Calculated properties

We ran SevenNet-l3i5+D3(BJ) (machine-learned potential) on Mg<sub>4</sub>CdO<sub>5</sub> (space group Immm) (at 8 GPa) and found that its cell volume per atom is 9.8 A^3/atom.
When M'-YTaO<sub>4</sub> (space group P2/c) ((010) biaxial strain, ε = -1%) is calculated with GGA-PBE, the cell volume per atom is 12.5 A^3/atom. Measurements on unstrained YTaO4 (P2/c) find a volume of 12.22 Å³/atom (diffraction).
We ran PET-OMat-S (machine-learned potential) on AlScInN3 (space group C2/c) (C2 order with 71% unlike pairs) and found that its cell volume per atom is 11.1 A^3/atom.
When ZrTi<sub>3</sub>O<sub>8</sub> (space group Immm) is calculated with GFN1-xTB (tight binding), the cell volume per atom is 9.8 A^3/atom.